Calculated properties

Formula & Symmetry & Theory & Cell volume per atom [Å³ per atom] & observed \\
\hline
intermetallic BaSr2LaPt & P4/mmm & DFT-r2SCAN & 43.8 & - \\
Rb2CoPdCl6 & R-3m & r2SCAN+U & 24.5 & - \\
Y(CN2)F & P2_1/m & DFT-r2SCAN & 12.2 & - \\
sodium neptunium plutonium telluride Na3NpPu2Te6 & C2/m & r2SCAN+rVV10 & 32.5 & - \\
MgPd2Ga2 & P4/mbm & DFT-r2SCAN & 15.7 & - \\
yttrium indium sulfide YInS3 & P2_1/m & r2SCAN+rVV10 & 27.3 & - \\
intermetallic YCoGa3 & Pnma & DFT-r2SCAN & 17.1 & - \\
CuH8C10O4F6 & P-1 & r2SCAN+rVV10 & 9.9 & volume 10.74 Å³/atom (173 K, diffraction) \\
intermetallic Mn2Pt6Zn & P4_2/mnm & DFT-r2SCAN & 14.8 & - \\
green phase Lu-211 & - & r2SCAN+U & 13.1 & volume 13.18 Å³/atom (diffraction) \\
intermetallic Mg6Pd2Ag & P-3m1 & DFT-r2SCAN & 18.0 & - \\
(NH4)2SeBr6 & Fm-3m & r2SCAN+rVV10 & 16.5 & - \\
strontium protactinium scandium antimonide Sr2PaScSb4 & P2/m & r2SCAN+rVV10 & 31.9 & - \\
intermetallic Y2CoGa10 & I4/mmm & DFT-r2SCAN & 18.2 & - \\
scandium manganese germanide Sc3Mn4Ge4 & Immm & DFT-r2SCAN & 17.1 & - \\
VSe2 (vanadium(IV) selenide) & Cmce & r2SCAN+rVV10 & 20.7 & - \\
FeAl (iron monoaluminide) & Imma & DFT-r2SCAN & 12.8 & FeAl (Pm-3m): volume 12.32 Å³/atom (diffraction) \\
francium silver magnesium sulfide FrAgMgS2 & Cmme & r2SCAN+rVV10 & 27.5 & - \\
yttrium nickel antimonide YNiSb & P6_3mc & DFT-r2SCAN & 20.4 & YNiSb (F-43m): volume 20.96 Å³/atom (diffraction) \\
K2NaScAs2 & Ibam & r2SCAN+rVV10 & 28.9 & - \\
MnHf4S8 & R-3m & DFT-r2SCAN & 21.0 & - \\
intermetallic ScZrMn4 & F-43m & DFT-r2SCAN & 16.4 & - \\
cesium niobium oxide Cs2Nb4O11 & Imma & DFT-r2SCAN & 16.8 & - \\
sodium lithium cobalt fluoride Na3Li3CoF8 & C2/m & r2SCAN+U & 10.9 & - \\
LiCe3SiS7 & P63 & DFT-r2SCAN & 21.9 & - \\
zirconium palladium silicide ZrPd5Si & P4/mmm & DFT-r2SCAN & 15.7 & - \\
cesium cerium yttrium selenide Cs2CeYSe4 & P-3m1 & r2SCAN+rVV10 & 33.4 & - \\
lithium iridium oxide Li5IrO4 & C2/m & DFT-r2SCAN & 10.0 & - \\
palladium rhodium silicide Pd2RhSi & Fmmm & DFT-r2SCAN & 14.0 & - \\
CrB2 (chromium diboride) & R-3m & DFT-r2SCAN & 7.8 & CrB2 (P6/mmm): volume 7.82 Å³/atom (diffraction) \\
sodium americium tantalum phosphide Na5AmTaP4 & Cc & DFT-r2SCAN & 24.3 & - \\
magnesium ruthenium oxide MgRuO4 & P2_1/c & DFT-r2SCAN & 10.7 & - \\